Calculated properties

[GGA-PBEsol] Ga5AlP4As2 (space group Cm, no. 8), -4.5% biaxial strain in the (100) plane: longest As–neighbour distance in the first coordination sphere = 2.402 Å, perpendicular strain ε⊥ along the (100) normal = 4.023 %
[GGA-PBEsol] Pt4B3 (space group C2/c, no. 15): formation energy from the elements = -0.09 eV atom⁻¹
[AM05] Nd2CuO4-type La2PdO4 (remark: doubtful): density of states within about 0.2 eV of the Fermi energy = 0.356 states/eV per atom
[SevenNet-0 (machine-learned potential)] MgCdZn6S8 (space group P-42m, no. 111) (remark: without LO-TO splitting): top zone-centre optical mode = 335 cm⁻¹
[PET-OMAD-S (machine-learned potential)] InGa3O6 (space group R3, no. 146), -0.8% biaxial strain in the (0001) plane: volume = 10.3 Å^3/atom
[GGA-PBEsol] Lu4HfO4Se4 (space group C2/m, no. 12): hole effective mass (harmonic mean over directions) = 0.434 m_0
[GGA-PBE] hexagonal close-packed magnesium, at 2 GPa (remark: without LO-TO splitting): top zone-centre optical mode = 280 cm⁻¹ [observed: Mg (hcp, P63/mmc) at ambient pressure: highest zone-centre phonon = 7.23 THz, or 241 cm⁻¹ (290 K, Γ3+ mode, from force-constant fit to measured phonon data)]
[GFN1-xTB (tight binding)] CaF2-type cobalt disilicide, at 12 GPa: lowest optical-branch frequency at the BZ center (negative for an imaginary mode) = 368.5 cm⁻¹
[GGA-PBE] Al2CO (space group P-6m2): computed band-gap energy = 1.88 eV
[GGA-PBE] Mg4STe3 (space group P-4m2, no. 115), +1.5% biaxial strain in the (001) plane: computed minimum vertical band gap = 2.122 eV
[GGA-PBEsol] InB2P2As (space group I-4m2, no. 119): B0 = 113 GPa
[GGA-PBEsol] ZrTi2N3 (space group P-3m1, no. 164), +3% biaxial strain in the (10-10) plane: volume = 10.5 Å^3/atom
[GGA-PBEsol] NdZn2Si2 (space group I4/mmm, no. 139), at 8 GPa: volume = 16.0 Å^3/atom
[DFT-LDA] RbNbO3 (space group Pm-3m): volume = 12.6 Å^3/atom [observed: RbNbO3 (P-1): volume = 17.27 Å³/atom (diffraction)]
[GW (G0W0@PBE)] InAlPAs (space group P3m1), -1% biaxial strain in the (0001) plane: computed band-gap energy = 1.98 eV
[rev-vdW-DF2] MgSnO2 (space group P4mm, no. 99): lattice parameter a = 3.868 Å, length of lattice vector c = 4.799 Å, theoretical density = 4.046 g cm⁻³, mean nearest-neighbour distance = 2.056 Å
[GGA-PBE] Mn2RuCo (space group Pmmm): density of states within about 0.2 eV of the Fermi energy = 1.566 states/eV per atom, mean magnitude of the group velocity on the Fermi surface = 2.527 10⁵ m/s, spin polarization near the Fermi level = 15.83 %, largest single-site spin moment (m_max) = 2.141 Bohr magnetons
[WC] Mg2Co3Cu3C2 (space group P-4m2, no. 115), at 5 GPa: density of states within about 0.2 eV of the Fermi energy = 0.589 states/eV per atom
[DFT-LDA] CuSb4 (space group Ccce) (remark: doubtful): density of states within about 0.2 eV of the Fermi energy = 0.417 states/eV per atom
[DFT-LDA] α-tin monosulfide (space group Pnma, no. 62): volume = 22.8 Å^3/atom [observed: volume = 24.31 Å³/atom (diffraction)]
[GGA-PBE] ReMn3Zn4 (space group P4/mmm, no. 123) (remark: doubtful: it includes the strain energy of another functional's geometry): formation energy from the elements = 0.14 eV atom⁻¹
[GGA-PBE] Si2GeSn (space group R3m, no. 160), +4.5% shear strain between [11-20] and [0001]: density of states within about 0.2 eV of the Fermi energy = 0.071 states/eV per atom, energy relative to the unstrained structure = 5.865 meV per atom, shearing stress = 1.662 GPa
[PET-OMat-S (machine-learned potential)] Ti4MoCN4 (space group R3m, no. 160): B0 = 273 GPa
[GGA-PBEsol] In2Al5As7 (space group I-4m2, no. 119), -1.5% biaxial strain in the (110) plane: perpendicular strain ε⊥ along the (110) normal = 1.526 %